Calculated properties

Within r²SCAN, hexagonal AuBaGe (space group P63/mmc) is found to have a density of states within about 0.4 eV of the Fermi level of 0.701 states/eV per atom.

Within HISS, the (010) facet of monoclinic Ba3NF3 (space group P21/m) (6.0-Å-thick slab) is found to have an ionization potential of 3.58 eV.

Within HSE06, the (010) facet of monoclinic Sn2Ni3CuSb (space group Cm) (8.0-Å-thick slab) is found to have a density of states within about 0.2 eV of the Fermi level of 0.421 states/eV per atom.

Within r²SCAN, the (100) facet of tetragonal AlCuNb (space group I4mm) (7.2-Å-thick slab) is found to have a mean distance to the nearest neighbour of 2.542 Å, a distance between the film's outermost nuclei of 5.686 Å and a shortest distance between two atoms of 2.441 Å.

Within r2SCAN+SOC, the Hg_Zn defect in tetragonal InZnSc6 (space group P4/mmm) (1 of 4 replaced) is found to have a density of states within about 0.4 eV of the Fermi level of 1.337 states/eV per atom.

Within r²SCAN, Y5HfN6 (space group C2/m) is found to have a lattice constant a of 5.906 Å, a lattice constant b of 10.22 Å and a lattice constant c of 5.901 Å.

The (101) facet of tetragonal Fe5Ta4Sc (space group P4/mmm) (8.9-Å-thick slab) was studied in rev-vdW-DF2, where its work function equals 4.39 eV.

Within SCAN+rVV10, the (100) facet of tetragonal Co2YSi2 (space group I4/mmm) (9.6-Å-thick slab) is found to have a work function of 4.33 eV.

Within PBEsol, the (10-10) facet of hexagonal Cu5Au (space group P-62m) (15.6-Å-thick slab) is found to have a surface energy of 1.71 J/m².

The (010) facet of orthorhombic CdK2CsF5 (space group Immm) (9.6-Å-thick slab) was studied in PET-MAD-S 1.6 (machine-learned potential), where its surface energy equals 0.53 J/m².

The V_Mg^0 defect (site 2 of 3) in triclinic Pt3Mg5 (space group P-1) (32-atom host supercell) was studied in PBEsol, where its density of states within about 0.4 eV of the Fermi level equals 0.344 states/eV per atom.

The (010) facet of orthorhombic lithium metazirconate (space group Cmmm) (14.2-Å-thick slab) was studied in r²SCAN (remark: doubtful: the cell isn't fully relaxed), where its calculated band gap equals 4.15 eV. Experimentally, bulk Li2ZrO3 (C2/c) has a smallest direct gap of 5.5 eV (powder, UV-vis diffuse reflectance).

The (100) facet of tetragonal GaRhV2 (space group I4/mmm) (10.3-Å-thick slab) was studied in PBEsol, where its surface energy equals 2.43 J/m².

The (001) facet of orthorhombic Ag2K2GeS4 (space group Fddd) (15.5-Å-thick slab) was studied in LDA (remark: doubtful: it includes the strain energy of another functional's geometry), where its surface energy equals 0.30 J/m².

Within PBEsol, V3PdCu (space group I4mm) is found to have a density of states within about 0.2 eV of the Fermi level of 0.896 states/eV per atom, a shear modulus (Hill average) of 59.44 GPa, a Young's modulus (Hill average) of 162.3 GPa, an elastic constant C11 of 250.8 GPa, an elastic constant C12 of 182.4 GPa and an elastic constant C13 of 166.7 GPa.

Within HSE06, a (11-20)-oriented film of Ga2Pd2LaBa (≈9 Å thick, Ga → Sn substitution at the outermost Ga sites) is found to have a calculated band gap of 0.00 eV.

The (11-20) surface of TiNbCAs (space group P-3m1) (6.5 Å film) was studied in r2SCAN+D3(BJ)-ATM, where its density of states within about 0.2 eV of the Fermi level equals 0.409 states/eV per atom.

LaScO3 (space group P-6m2) was studied in MACE-MPA-0 (machine-learned potential), where its elastic constant C44 equals 23.21 GPa, its Poisson's ratio (Hill average) equals 0.349, its longitudinal speed of sound in a polycrystal equals 6.284 km/s, its transverse speed of sound in a polycrystal equals 3.025 km/s and its elastic Debye temperature equals 380.4 K.

The (11-20) surface of Rh3NiGa2 (space group P-3m1) (4.2 Å film) was studied in r²SCAN, where its surface energy equals 1.88 J/m².

The Ag_Ni defect in triclinic Zn10Ni2Sc (space group P-1) (1 of 4 replaced) was studied in HSE03, where its density of states within about 0.4 eV of the Fermi level equals 0.359 states/eV per atom.

P substituting for O in ReOCl4 (space group I4) (1 in 5) was studied in HISS, where its calculated widest gap near the Fermi level equals 2.327 eV, its calculated gap between filled and empty levels equals 2.327 eV, its net spin moment of the cell equals 4 μB and its largest spin moment on one atom equals 0.432 μB.

Within r²SCAN, the (100) facet of monoclinic ScSeS (space group P21) (14.7-Å-thick slab) is found to have a mean distance to the nearest neighbour of 2.448 Å, a distance between the film's outermost nuclei of 13.82 Å and a shortest distance between two atoms of 2.379 Å.

Within HSE06, the Cd_Zn defect in hexagonal Zn2CoLa6 (space group P-62m) (1 of 6 replaced) is found to have a substitution energy of -0.19 eV.

Within rev-vdW-DF2, the C_i^0 defect in monoclinic Ga5AgCa2 (space group P21/m) (vs. pure elements, 32 atoms/cell) (remark: doubtful: it includes the strain energy of another functional's geometry) is found to have a formation energy of 2.73 eV.

Within PBEsol, the Nb_Ta defect (site 1 of 2) in hexagonal MoWTaP3 (space group P-6m2) (1 of 6 replaced) is found to have a density of states within about 0.4 eV of the Fermi level of 0.418 states/eV per atom.

monoclinic Pb3Sn3O8 (space group Pm) was studied in r²SCAN, where its onset of strong absorption (10 per μm) equals 1.742 eV, its reflectance at 589 nm equals 21.29 %, its refractive index at 589 nm equals 2.578, its extinction coefficient at 589 nm equals 0.547, its refractive index at 193 nm equals 2.077 and its extinction coefficient at 193 nm equals 1.635.

tetragonal Pd2Ti3 (space group P4/mmm) was studied in PBEsol, where its net magnetic moment equals 0.00 μB per atom.

The Sn_P defect in trigonal CrLaP2O8 (space group P-3) (1 of 6 replaced) was studied in HSE06, where its substitution energy equals 8.03 eV.

Within r²SCAN, the Sb_Se defect (site 4 of 4) in orthorhombic lanthanum diselenide (space group Pma2) (1 of 16 replaced) (remark: doubtful) is found to have a net spin moment of the cell of 0.333 μB and a largest spin moment on one atom of 0.055 μB.

Within N12, the (110) facet of cubic Zn2CuRu (space group Fm-3m) (8.3-Å-thick slab) (remark: doubtful: the average over energy may be far from the value at the Fermi level itself, and can even change the other way) is found to have a density of states within about 0.2 eV of the Fermi level of 0.481 states/eV per atom.

orthorhombic PbSn2InCo2 (space group Cmmm) was studied in vdW-DF-cx (remark: doubtful: it includes the strain energy of another functional's geometry), where its formation energy equals 0.08 eV per atom.

The Ti_Bi defect in rhombohedral BiLi2CsBr6 (space group R-3) (1 of 4 replaced) was studied in r²SCAN (remark: doubtful), where its calculated widest gap near the Fermi level equals 1.885 eV and its calculated gap between filled and empty levels equals 0.000 eV.